Computed values

[PBEsol] HfZrTi2O8 (Pmmm): volume per atom = 11.5 Å3/atom
[MACE-MPA-0 (machine-learned potential)] Cd2SSe (P4/mmm): volume per atom = 22.3 Å3/atom
[r2SCAN] Ba6N2AsP (Fm-3m): volume per atom = 31.4 Å3/atom
[PET-OMat-S+D3(BJ) (machine-learned potential)] Ga3Al5As8 (Cm): volume per atom = 22.8 Å3/atom
[PBEsol] rhombohedral Zn2HfSnO6 (R3): volume per atom = 11.4 Å3/atom
[PBE] hexagonal yttria (P-3m1): volume per atom = 13.8 Å3/atom; vs experiment: Y2O3 (Ia-3): volume = 15.07 Å³/atom (298 K, diffraction)
[optB88-vdW] cubic Ga4Sb3P (P-43m): volume per atom = 28.0 Å3/atom
[optB88-vdW] CaCu5-type lanthanum pentanickel (P6/mmm): volume per atom = 14.3 Å3/atom; vs experiment: volume = 14.46 Å³/atom (diffraction)
[PBE] monoclinic Y5InN6 (C2/m): volume per atom = 14.5 Å3/atom
[PBE] trigonal ScAlN2 (P3m1): volume per atom = 12.5 Å3/atom
[GFN1-xTB (tight binding)] monoclinic Al4PAs3 (Pm): volume per atom = 21.5 Å3/atom
[EAM (force field)] PtCu5 (C2/m): volume per atom = 11.7 Å3/atom